GGA-PBEsol run on Au-Cu-Mg compound AuCu2Mg [I-4m2, no. 119] finished: elastic modulus C13 = 109.0 GPa, elastic modulus C33 = 157.8 GPa, elastic modulus C44 = 63.72 GPa, Poisson's ratio νH in the Hill approximation = 0.360
HSE06 run on Pb2LiCuS2F2 [P-4m2, no. 115], -1.2% biaxial strain in the (001) plane finished: lattice parameter a = 3.925 angstrom, c lattice constant = 8.925 angstrom, mass per unit volume = 7.087 g/cc, mean nearest-neighbour distance = 2.463 angstrom, shortest bond length from F to its first coordination sphere = 2.514 angstrom, maximum distance from F to its first-shell neighbors = 2.776 angstrom
GGA-PBEsol run on Nb5Cr [Cmmm], -2% biaxial strain in the (001) plane finished: V/N = 16.1 Å^3/atom
WC run on barium indium vanadium fluoride BaInVF6 [P3m1, no. 156], spins 120° spiral finished: total magnetic moment per atom = 0.00 μ_B/atom
HSE06 run on copper tin antimonide CuSnSb [F-43m, no. 216] finished: V/N = 23.2 Å^3/atom
HSE06 run on Ni-Ag-Cu-Sn compound Ni3AgCu2Sn2 [R3m, no. 160] (remark: doubtful: it includes the strain energy of another functional's geometry) finished: E_f = -0.03 eV/atom
B1WC run on In5Ga3Te4Se4 [P3m1] finished: calculated minimum vertical band gap = 0.703 eV
r²SCAN run on Ni-Au-Ag-Sn compound Ni2AuAgSn4 [P2/m, no. 10] finished: lattice parameter a = 5.376 angstrom, b lattice parameter = 4.101 angstrom, c lattice constant = 7.124 angstrom, mass per unit volume = 9.483 g/cc, mean nearest-neighbour distance = 2.633 angstrom, lattice angle β of the conventional cell = 90.03 deg
PBEsol+DMFT run on VZr5C6 [C2/m] finished: calculated Eg = 0.00 eV
GGA-PBEsol run on AgPbSeF [P4/nmm, no. 129], -2% biaxial strain in the (001) plane finished: V/N = 19.3 Å^3/atom
AM05 run on CuGeF4 [C2/c, no. 15] finished: total magnetic moment per atom = 0.17 μ_B/atom
HSE06 run on molybdenum tungsten titanium carbide Mo3WTi2C6 [P-3m1, no. 164] finished: V/N = 10.1 Å^3/atom
r²SCAN run on Mg-Pt-Ag compound Mg6Pt2Ag [P-3m1, no. 164] finished: V/N = 17.6 Å^3/atom
r²SCAN run on Ba-Sr-Mg-Hg compound BaSrMg5Hg5 [Pmmm, no. 47], on the lattice of BaSrMg5Ag5 finished: mean density of states in a window of roughly ±0.4 eV centred on EF = 0.459 states/eV per atom
GGA-PBEsol run on Ta-Ir compound Ta9Ir [C2/m, no. 12], on the lattice of V9Ir finished: calculated Eg = 0.00 eV
GGA-PBEsol run on indium telluride In2Te [P63/mmc, no. 194], on the lattice of In2Se finished: mean density of states in a window of roughly ±0.2 eV centred on EF = 0.384 states/eV per atom
GGA-PBEsol run on Au-Li compound Au4Li3 [Immm, no. 71] finished: K0 = 82 GPa
GGA-PBEsol run on Mn-Fe-Co-Pt compound MnFe3Co3Pt [P4mm, no. 99], -3% biaxial strain in the (001) plane, other dimensions held (remark: not the ground state) finished: mean density of states in a window of roughly ±0.2 eV centred on EF = 1.324 states/eV per atom, DOS spin polarization near EF = 26.13 %, maximum local spin moment = 2.637 μ_B, magnetocrystalline anisotropy per atom (positive favours an easy axis over an easy plane) = 0.289 meV per atom, MAE density (easy axis if positive) = 4.241 MJ/m³, μ_orb of the most magnetic element = 0.098 μ_B
PET-MAD-S 1.6 (machine-learned potential) run on LiBaSrO6At [F-43m] finished: K0 = 86 GPa
r²SCAN run on ε-bismuth oxide, -3.6% biaxial strain in the (001) plane finished: lattice parameter a = 4.902 angstrom, b lattice parameter = 12.23 angstrom, c lattice constant = 5.681 angstrom, mass per unit volume = 9.084 g/cc, mean nearest-neighbour distance = 2.119 angstrom, shortest bond length from O to its first coordination sphere = 2.105 angstrom [expt.: Bi2O3 (Pccn): a = 4.955, b = 12.73, c = 5.585 Å (293 K, diffraction, on the paper's own axes); unstrained Bi2O3 (α (bismite), P21/c): density 9.371 g/cm³ (298 K, X-ray density)]
LDA run on MgPb3Se2Te2 [Cmmm, no. 65] (remark: doubtful: it includes the strain energy of another functional's geometry) finished: E_f = -0.52 eV/atom
GGA-PBEsol run on Al2SSe2 [Cc] finished: V/N = 23.6 Å^3/atom
HSE06 run on magnesium zirconium nitride MgZrN2 [P3m1, no. 156] finished: K0 = 181 GPa
GGA-PBEsol run on Ir-Cu-Al compound Ir2Cu3Al3 [P3m1, no. 156] finished: V/N = 14.1 Å^3/atom